monoclinic Ti6Si3N2 [C2/m, monoclinic] by DFT (r2SCAN) => crystallographic density Dx 4.369 g/cc, mean nearest-neighbor separation 2.173 Å, lattice constant a 5.167 Å, b lattice parameter 9.377 Å, lattice constant c 6.483 Å, angle between the a and c axes of the conventional cell 104.8 deg
tetragonal ordered Hf2In0.5Ga0.5 [P4/mcc, tetragonal], neutral In interstitial, 24-atom simulation cell by DFT-PBEsol => DOS near EF (about ±0.4 eV) 0.791 states/eV per atom
orthorhombic Al2Ru [Fddd, orthorhombic], Zn at the Ru position, 1 in every 8 substituted by r2SCAN+rVV10 => calculated E_LUMO − E_HOMO 0.000 eV
GaAlBP3 [P3m1], neutral B-on-P antisite (site 2 of 6), 48-atom cell, from the pure elements by DFT (r2SCAN) => ΔEf 2.92 eV
hexagonal FeSr3N3 [P63/m, hexagonal], neutral interstitial Li, pure-element reservoirs, 28-atom supercell by r2SCAN+rVV10 (remark: doubtful: it includes the strain energy of another functional's geometry) => ΔEf 1.33 eV
monoclinic W2Ta [C2/m, monoclinic] by OFR2 => DOS near EF (about ±0.2 eV) 0.420 states/eV per atom
monoclinic Mo10W(100) surface [C2/m, monoclinic], 14.3 Å slab by DFT-PBEsol => surface energy per unit area 3.38 J/m²
trigonal ordered SnS1.2Se0.8 [P3m1, trigonal], neutral S-on-Se antisite (site 2 of 4), 45-atom simulation cell by PBEsol+D3 => calculated maximum gap around the Fermi energy 0.645 eV, calculated E_LUMO − E_HOMO 0.645 eV [measured: undoped SnS1.2Se0.8 (alloy, P-3m1): band gap = 1.71 eV (300 K, piezoreflectance)]
monoclinic InB5P3As3 [Cm, monoclinic] by DFT (LDA) => DOS near EF (about ±0.4 eV) 0.117 states/eV per atom
tetragonal CuKC2 [P4/mmm, tetragonal] by DFT-PBEsol => hole conductivity effective mass (directional harmonic mean) 1.030 mₑ
monoclinic IrCs3F6(010) surface [C2/m, monoclinic], 6.4 Å slab by DFT-PBEsol => ionization potential 3.10 eV
Y2GaSi2 [P4/mbm], Cu substituting for Ga, 1 in 6 by MS-PBEl (remark: doubtful: it includes the strain energy of another functional's geometry) => substitution energy 0.17 eV
trigonal Al9CuMo2 [P312, trigonal], neutral Cu-on-Mo antisite (next to 12 Al), 36-atom simulation cell by DFT (r2SCAN) => DOS near EF (about ±0.4 eV) 0.379 states/eV per atom
tetragonal Al9Cu2Ir [P4/mmm, tetragonal], Sn at the Al position (site 4 of 4), 1 in every 36 substituted by r2SCAN+SOC => DOS near EF (about ±0.4 eV) 0.323 states/eV per atom
monoclinic ordered In0.25Al0.75P(010) surface [Cm, monoclinic], 7.9 Å slab by HISS (remark: doubtful: it includes the strain energy of another functional's geometry) => surface energy per unit area 0.87 J/m²
monoclinic Ag6YMg [C2/m, monoclinic], Pb at the Ag position (next to 8 Ag, 3 Mg and 1 Y), x_Pb = 16.7% by DFT-PBEsol => DOS near EF (about ±0.4 eV) 0.346 states/eV per atom